Simulation summary

Ba4MgZn3Ge4 (I-42m)
functional: MS2
density of states N(E) averaged over approximately EF ± 0.4 eV: 0.187 states/eV per atom

L21 AlCo2Ti, +3.6% biaxial strain in the (001) plane
functional: SevenNet-0 (machine-learned potential)
energy difference ΔE with respect to the unstrained lattice: 13.13 meV/atom
average of the two in-plane principal stresses (tension taken as positive): 5.224 GPa

magnesium selenide (P3m1, trigonal)
functional: DFT-PBEsol
calculated minimum direct energy gap: 2.517 eV
experiment: MgSe (zinc blende, F-43m): band gap = 4.05 eV (300 K)

BaRhSbO6 (P312)
functional: DFT-r2SCAN
lowest optical phonon frequency at Γ (imaginary shown as negative): 88.70 cm-1

GeSi4C4Sn (I-4)
functional: vdW-DF2
volume per atom: 14.0 Å^3/atom

PbPt4 (I4/m, tetragonal)
functional: PET-MAD-S 1.6 (machine-learned potential)
single-crystal elastic constant C44: 39.74 GPa
Poisson's ratio (Hill): 0.420
longitudinal wave speed cL in a polycrystal: 3.284 km s⁻¹
polycrystalline shear wave velocity: 1.219 km s⁻¹
ΘD (elastic): 160.3 K

CdSrBaF6 (Imm2, orthorhombic)
functional: DFT-HSE06
calculated minimum direct energy gap: 6.880 eV

BaSb2B2O7 (R32, rhombohedral)
functional: PET-OMAD-S (machine-learned potential)
volume per atom: 13.7 Å^3/atom

GaBP2 (Cm)
functional: M11-L
electron band mass: 0.35 m₀

Al5InN4As2 (R3, rhombohedral), +0.8% biaxial strain in the (0001) plane
functional: DFT (LDA)
volume per atom: 15.6 Å^3/atom

Cd4S2SeTe (I-4)
functional: optB88-vdW
volume per atom: 29.0 Å^3/atom

Sc2S (P4/nmm), +1.5% biaxial strain in the (100) plane, other dimensions held
functional: DFT-r2SCAN
remark: without LO-TO splitting
highest phonon wavenumber at q = 0 (without LO–TO splitting): 335 cm-1

CsNaOsO4 (I-4), -0.5% biaxial strain in the (100) plane
functional: DFT-PBEsol
calculated minimum direct energy gap: 1.296 eV

BaSr3SiGe3 (Pmm2)
functional: vdW-DF-cx
density of states N(E) averaged over approximately EF ± 0.2 eV: 0.337 states/eV per atom

Hf5Ni (P4/mmm), on the lattice of Hf5Pd
functional: PBEsol+SOC
density of states N(E) averaged over approximately EF ± 0.2 eV: 1.112 states/eV per atom

Na2Li2SrP2 (R-3m)
functional: SG4
bulk modulus B0: 37 GPa

BaTaO3 (Pm-3m)
functional: DFT-HSE06
volume per atom: 13.6 Å^3/atom

solid hydrogen peroxide (HO), at 8 GPa
functional: r²SCAN+D3(BJ)
lowest optical phonon frequency at Γ (imaginary shown as negative): 133.1 cm-1

IrCrTa2 (P4/mmm, tetragonal)
functional: MACE-MPA-0 (machine-learned potential)
remark: without LO-TO splitting
highest phonon wavenumber at q = 0 (without LO–TO splitting): 196 cm-1

ZnLaSi (P6_3/mmc, hexagonal)
functional: optB86b-vdW
formation energy: -0.67 eV/atom

Zn3HgSeTe3 (R3m, rhombohedral), on the lattice of HgZn3STe3
functional: DFT-PBEsol
lowest optical phonon frequency at Γ (imaginary shown as negative): 19.10 cm-1

Al2GaIn2As5 (Imm2, orthorhombic)
functional: DFT-PBEsol
lowest optical phonon frequency at Γ (imaginary shown as negative): 45.70 cm-1
mean κ_lat (T = 300 K): 15.30 W/(m·K)
directionally averaged lattice thermal conductivity at 300 K without isotope scattering: 15.35 W/(m·K)

LuGeNO2 (Imma, orthorhombic)
functional: MACE-MPA-0+D3(BJ) (machine-learned potential)
formation energy: -2.02 eV/atom

Na2HgSiS3Te (Cm)
functional: DFT-r2SCAN
lowest optical phonon frequency at Γ (imaginary shown as negative): 34.62 cm-1

AlGaSe3 (Cc, monoclinic)
functional: r²SCAN+D3(BJ)
orientationally averaged electronic relative permittivity εr,∞: 6.008
mean long-wavelength refractive index: 2.451

Ni2Ce3O6 (I4/mmm, tetragonal)
functional: PBEsol+U
net magnetic moment μ: 0.36 Bohr magnetons per atom

Sc2MgB6 (P6/mmm, hexagonal)
functional: DFT-PBEsol
volume per atom: 9.7 Å^3/atom

kagome iron germanide
functional: r²SCAN+rVV10
net magnetic moment μ: 1.12 Bohr magnetons per atom
experiment: FeGe (P213): net moment = 0.5 μB/atom (on a bulk sample)

Hg2Mg2Ca (I4/mmm, tetragonal), on the lattice of CaMg2Au2
functional: DFT-r2SCAN
remark: without LO-TO splitting
highest phonon wavenumber at q = 0 (without LO–TO splitting): 309 cm-1

LuRbO2 (P6_3/mmc, hexagonal)
functional: DFT-PBEsol
remark: doubtful
electron band mass: 0.36 m₀

Rb2CdO2 (I4/mmm)
functional: DFT-PBEsol
lowest optical phonon frequency at Γ (imaginary shown as negative): 59.10 cm-1
orientationally averaged electronic relative permittivity εr,∞: 3.263
mean κ_lat (T = 300 K): 1.977 W/(m·K)
lattice contribution to the thermal conductivity normal to the c axis at 300 K: 1.552 W/(m·K)
c-axis component of the lattice thermal conductivity tensor at 300 K: 2.828 W/(m·K)
directionally averaged lattice thermal conductivity at 300 K without isotope scattering: 1.990 W/(m·K)

LiCsGeF6 (P312, trigonal), on the lattice of RbLiGeF6
functional: DFT-HSE06
calculated minimum direct energy gap: 8.553 eV